First-principles data

At the full matrix elements in PBEsol, on HSE06's bands level, ZrPtGe [F$\bar{4}$3m, No. 216] (carriers: holes) shows a hole mobility calculated with full matrix elements of 190 cm² V⁻¹ s⁻¹. According to r²SCAN, the (110) surface of Ra$_2$BiO$_4$ [I4/mmm, No. 139] has a valence band maximum below the vacuum level of 4.51 eV. According to HSE, CuBe$_4$AlO$_6$ [R$\bar{3}$m, No. 166] (temperature: 300) has a κ$_L$ along the highest-κ$_L$ direction (BTE, HSE06, 300 K) of 127.43 W m⁻¹ K⁻¹, a mean lattice contribution to the thermal conductivity at 300 K with all elements monoisotopic (Boltzmann equation, HSE06) of 102.91 W m⁻¹ K⁻¹, a fractional four-phonon scattering rate Γ$_4$/Γ$_{tot}$ of heat-carrying phonons at 300 K from the HSE06 Boltzmann transport equation (BTE) of 5.3 %, a thermal-conductivity-weighted median phonon mean free path at 300 K from HSE06 BTE calculations of 52.1 nm, a κ$_L$ along a at 300 K (HSE06, BTE) of 127.43 W m⁻¹ K⁻¹ and a b-axis lattice thermal conductivity at 300 K (HSE06, phonon BTE) of 127.43 W m⁻¹ K⁻¹. At the r²SCAN+rVV10 level, La$_2$TeBr$_2$ [R$\bar{3}$m, No. 166] shows a minimum ħω_p over polarizations of 0.17 eV, a ratio of the second-largest to the largest principal plasma energy of 1, an α$_{sol}$ (flat surface) of 60 %, a light transmittance τ$_v$ of a layer of thickness 200 nm under daylight illumination of 0.00 %, a plasmonic quality factor −ε$_1$/ε$_2$ at 555 nm of 0.00 and a reflectance at 555 nm of 32 %. According to r²SCAN, ScHfSiAs [R3m, No. 160] has a theoretical energy gap of 0.00 eV. At the Boltzmann transport in two models of scattering (r²SCAN's bands fitted to HSE06's, with spin-orbit coupling) level, antimony telluride [Pnma, No. 62] (temperature: 600, bands: hse06, doping: 19) shows a two-signed S(600 K) of 155 μV/K. At the r²SCAN level, Ca$_3$Ti$_2$O$_7$ [Pnma, No. 62] shows a crystallographic density D$_x$ of 3.81 g/cm3, an energy relative to competing phases of 12 meV atom⁻¹ and a cohesive energy of 6.35 eV/atom. As measured, Ca3Ti2O7 (Cmc21) has a density of 3.75 g/cm³ (annealed at 1200 C). At the r²SCAN level, Sc$_2$WC$_3$ [Immm, No. 71] shows a shear elastic modulus of 178 GPa and a Young's modulus (Y) of 426 GPa. At the r²SCAN level, Be$_2$Al$_2$O$_5$ [C222$_1$, No. 20] shows a crystallographic density D$_x$ of 3.53 g/cm3, an energy relative to competing phases of 150 meV atom⁻¹ and a cohesive energy of 6.25 eV/atom. According to HSE, GeSi$_8$As$_7$ [P$\bar{3}$m1, No. 164] has a theoretical energy gap of 1.02 eV. At the r²SCAN level, BaSrMg$_4$BiAs$_3$ [C2/m, No. 12] shows a theoretical energy gap of 1.15 eV. According to r²SCAN+rVV10, stannous chloride [P$\bar{3}$m1, No. 164] has a crystallographic density D$_x$ of 3.55 g/cm3 and a cohesive energy of 3.15 eV/atom. Measurements on SnCl2 (Pnma) find a cohesive energy of 870.6 kJ/mol (enthalpy of atomisation at 298.15 K). Measurements on SnCl2 (phase not stated) find a density of 3.95 g/cm³ (orthorhombic). At the r²SCAN level, Hf3ZrO8 [P-42m] shows an atomic volume of 11.2 Å3/atom. According to GGA-PBEsol, LiBO2 [I-42d] (temperature: 300) has a lattice thermal conductivity along the most conductive direction at 300 K from the Boltzmann transport equation with PBEsol of 35.06 W m⁻¹ K⁻¹, a κ$_l$,avg (300 K, isotopically pure, BTE, PBEsol) of 33.78 W m⁻¹ K⁻¹, a proportion of heat-carrying phonon scattering caused by 4-phonon interactions at 300 K (Peierls-Boltzmann equation, DFT-PBEsol) of 4.0 %, a mean free path at which the normalised cumulative κ$_{ph}$ reaches 0.5 at 300 K in PBEsol BTE calculations of 67.8 nm, an a-axis lattice thermal conductivity at 300 K (BTE, PBEsol) of 31.54 W m⁻¹ K⁻¹ and a b-axis lattice thermal conductivity κ$_{lat}$ at 300 K (PBEsol, phonon BTE) of 31.54 W m⁻¹ K⁻¹. At the HSE level, Ca$_4$GeSe$_5$ [I4, No. 79] shows a theoretical direct gap E$_g$^dir of 2.97 eV and a theoretical E$_{gap}$ with SO coupling of 2.78 eV. According to r²SCAN, the (21-31) surface of rhombohedral BaTiO3 [R3m] has a surface energy σ of 1.21 J m⁻². At the r²SCAN's bands fitted to HSE06's (with spin-orbit coupling) level, Cu$_3$Au$_3$Nb$_2$Te$_8$ [R3m, No. 160] (temperature: 600, bands: hse06, carriers: holes, doping: 19) shows an input bandgap (HSE06+SOC) of 1.43 eV. At the HSE06, intrinsic part, bands filled at 300 K level, ZrPt$_3$ [R$\bar{3}$m, No. 166] shows a spin Hall conductivity σ$_{SH}$ from the HSE06 hybrid functional of 58 ħ/e S/cm and an unconventional spin Hall conductivity (HSE06, spin polarisation along the spin flow) of 10 ħ/e S/cm. At the GGA-PBEsol level, the (110) surface of Sc$_3$ZnN [Pm$\bar{3}$m, No. 221] shows an E$_{vac}$ − E$_F$ of 2.68 eV. At the r²SCAN level, MoNiB2 [Pnma] shows a crystallographic density D$_x$ of 8.05 g/cm3, an energy relative to competing phases of -3 meV atom⁻¹, a cohesive energy of 6.08 eV/atom and an electronic density of states at the Fermi level N(E$_F$) of 0.28 per eV per atom. According to GGA-PBEsol, Sc$_7$Ti$_4$N$_{12}$ [P$\bar{1}$, No. 2] has an atomic volume of 10.8 Å3/atom. According to r²SCAN, MgHf$_2$Os [Fm$\bar{3}$m, No. 225] has an E$_f$ of -0.28 eV/atom. At the Meep, on r²SCAN level, Mo$_2$Os$_2$N [R$\bar{3}$m, No. 166] shows a wire-grid polarisation extinction ratio for 365 nm light of 45.8 dB and a WGP transmittance at 365 nm of 63 %. According to r²SCAN, W$_6$O$_{15}$N [P2/m, No. 10] has an optical transmission window width above the lowest-energy plasmon of 1.04 eV, a width of the energy window where the principal components of Re ε differ in sign of 0.43 eV, a C* (CIE L*C*h) of 35, a lightness in CIE L*a*b* colour space of 51, a colour coordinate a* of 28 and a b* of 20. According to DD-RSH-CAM with spin-orbit coupling, Tl$_3$LaS$_3$ [R$\bar{3}$, No. 148] has a theoretical energy gap of 2.25 eV. At the Boltzmann equation in r²SCAN level, La$_6$AgIn$_3$Te$_{14}$ [P3, No. 143] (temperature: 300) shows an average κ$_L$ at 300 K (BTE, r2SCAN) of 0.50 W m⁻¹ K⁻¹, a smallest principal value of the lattice thermal conductivity tensor at 300 K from the Boltzmann transport equation with r²SCAN of 0.45 W m⁻¹ K⁻¹, a ratio of κ$_L$ in the most conductive direction to that in the least conductive at 300 K (Boltzmann transport, r²SCAN) of 1.17, a mean phonon Γ/ω (r2SCAN, 300 K) of 3.0 % and a relative coherence contribution to the lattice thermal conductivity at 300 K (r2SCAN) of 29 %. At the HSE level, PbHfO3 [R-3] shows an atomic volume of 19.5 Å3/atom. In the lab, PbHfO3 (Pbam) shows a volume of 14.10 Å³/atom (100 K, diffraction). At the HSE level, indium monosulfide [R3m, No. 160] shows a HSE06 hole complexity factor of 3.1, a HSE06 hole effective mass along the lightest direction of 0.21 m_0, a HSE06 hole effective mass along the heaviest direction of 2.72 m_0, a smallest HSE06 direct gap between the top two valence bands near the band edge of 1.30 eV, an assured hole complexity factor calculated with the HSE06 hybrid functional of 3.1 and an assured HSE06 hole DOS effective mass of 1.17 m_0. According to r²SCAN, MgSi$_2$O$_5$ [P2/c, No. 13] (remark: without LO-TO splitting) has an ω$_{max}$(Γ) of 1209 cm^-1. According to r²SCAN, Ba3Al7Si16 [P-43n] has a magnetic moment per atom of 0.00 μ_B/atom. At the r²SCAN level, Cu$_3$Mg$_4$Hg$_4$Ga$_3$Te$_{14}$ [C222, No. 21] shows a bulk modulus K of 44 GPa. According to the filling of voids (r²SCAN), tetragonal copper(I) sulfide (element: Cu) has a copper uptake in atoms per formula unit of 1.